Calculations on hexagonal La2O3 (-3% equibiaxial strain in (0001)) with PBEsol yield an a-axis length of 3.787 angstrom, a c-axis lattice parameter of 6.269 angstrom, a ρ of 6.946 g/cm³, a ⟨dNN⟩ of 2.374 angstrom, a d_min(La–first shell) of 2.299 angstrom and a distance from La to its farthest first-shell neighbor of 2.676 angstrom. When unstrained La2O3 (P-3m1) is measured, a = 3.93, c = 6.139 Å (powder X-ray diffraction) and the density is 6.51 g/cm³ (approximate).
Calculations on B1 ScN with PBE yield a ρ of 4.246 g/cm³, a ⟨dNN⟩ of 2.259 angstrom, an a-axis length of 4.518 angstrom and an avg. NN distance at the N site (6 neighbors) of 2.259 angstrom. Experimentally, it has a density of 4.21 g/cm³ (cubic, theoretical (fully dense) density) and a = 4.502 Å (rocksalt).
Calculations on MgSnN2 (No. 156) with r2SCAN yield a compression modulus of 127 GPa.
Calculations on HfSSe (No. 10) with PBE+D3(BJ) yield a d_min(Se–first shell) of 2.660 angstrom and a distance from Se to its farthest first-shell neighbor of 2.661 angstrom.
Calculations on TiMo (No. 65) (ε_[010] = -2.4%, uniaxial) with PBEsol+SOC yield an electronic density of states near the Fermi level (within about 0.2 eV) of 1.294 states/eV per atom and a ⟨vF⟩ of 4.207 10⁵ m/s.
With PBEsol, we obtain for a two-dimensional structure of Sn2NBr a mean in-plane stiffness (2D Young's modulus) of 56.18 N/m.
Calculations on NbNi9Al2 (No. 123) (ε_[100] = -1.5%, uniaxial) with WC yield a computed E_gap of 0.00 eV.
With PBEsol+D3, we obtain for Ca3PbF8 (No. 221) an elastic stiffness coefficient c44 of 34.38 GPa, a Poisson's ratio νH in the Hill approximation of 0.314, a polycrystalline longitudinal elastic wave velocity vl of 5.540 km s⁻¹, a polycrystalline shear wave velocity of 2.883 km s⁻¹ and a θD from the mean sound velocity of 397.9 K.
Calculations on ordered Ga0.5Al0.5P (No. 156) (4 GPa) with r2SCAN yield a lowest optical phonon frequency at Γ (imaginary shown as negative) of 71.99 cm⁻¹.
With PBEsol, we obtain for CuBiS2 (No. 38) a volume of 19.6 Å³/atom. As measured, CuBiS2 (Pnma) has a volume of 21.81 Å³/atom (diffraction).
Calculations on beta-Si3N4 (initial structure: P63/m) with vdW-DF yield a formation energy of -1.15 eV atom⁻¹. Measurements on Si3N4 (P63/m) find a formation enthalpy of -828 kJ/mol (powder, 298.15 K, fluorine combustion calorimetry).
With PBE, we obtain for wurtzite SiGe (P63mc) (remark: doubtful: it includes the strain energy of another functional's geometry) an E − E(Cm) of 5.89 meV atom⁻¹.
With GLLB-SC, we obtain for HfZrO4 (Pc) (-0.8% biaxial strain in the (001) plane) a computed E_gap of 7.20 eV.
With PBE, we obtain for CdPbSeTe (No. 156) a volume of 38.7 Å³/atom.
Calculations on WC (No. 194) with PBE yield a lowest optical phonon frequency at Γ (imaginary shown as negative) of 159.8 cm⁻¹.
Calculations on NbW3S8 (P-6m2) (-2.4% biaxial strain in the (0001) plane) with revPBE (remark: doubtful: the average over energy may be far from the value at the Fermi level itself, and can even change the other way) yield an electronic density of states near the Fermi level (within about 0.4 eV) of 0.189 states/eV per atom.
Calculations on ordered Ga0.5Al1.5O3 (No. 146) ((0001) plane strained biaxially by +1.5%, remaining dimensions unchanged) with LDA yield a strain-induced change in total energy of 7.530 meV atom⁻¹ and a half-trace of the in-plane stress tensor (compression negative) of 9.067 GPa.
With PBEsol, we obtain for ordered CdS0.5Se0.5 (No. 187) (+2.4% equibiaxial strain in (0001)) (remark: doubtful: the gap is so narrow that the bands may be crossed or inverted) a computed smallest valence-to-conduction band gap at the same k-point of 0.067 eV.
Calculations on Fe3Ni2 (No. 123) (-1.2% equibiaxial strain in (001)) with EAM (force field) yield a strain-induced change in total energy of 1.059 meV atom⁻¹ and a half-trace of the in-plane stress tensor (compression negative) of -1.417 GPa.
Calculations on ordered In0.5Ga0.5Bi (No. 156) with PBEsol yield a lowest optical phonon frequency at Γ (imaginary shown as negative) of 21.34 cm⁻¹.
Calculations on zinc-blende GaP (No. 216) (+2.4% equibiaxial strain in (001)) with PBE yield a computed smallest valence-to-conduction band gap at the same k-point of 1.206 eV. Experiment gives unstrained GaP (sphalerite, F-43m) a smallest direct gap of 2.9 eV.
With PBEsol, we obtain for MgCdF4 (Cmmm) (+3% biaxial strain in the (010) plane, other dimensions held) (remark: without LO-TO splitting) a highest phonon wavenumber at q = 0 (without LO–TO splitting) of 452 cm⁻¹.
Calculations on PbMg4SeTe4 (No. 160) with r2SCAN yield an a-axis length of 4.510 angstrom, a c-axis lattice parameter of 58.48 angstrom, a ρ of 4.321 g/cm³ and a ⟨dNN⟩ of 2.760 angstrom.
Calculations on NaH4BO4 (No. 14) with PBE+D3(BJ) yield a computed smallest valence-to-conduction band gap at the same k-point of 5.135 eV.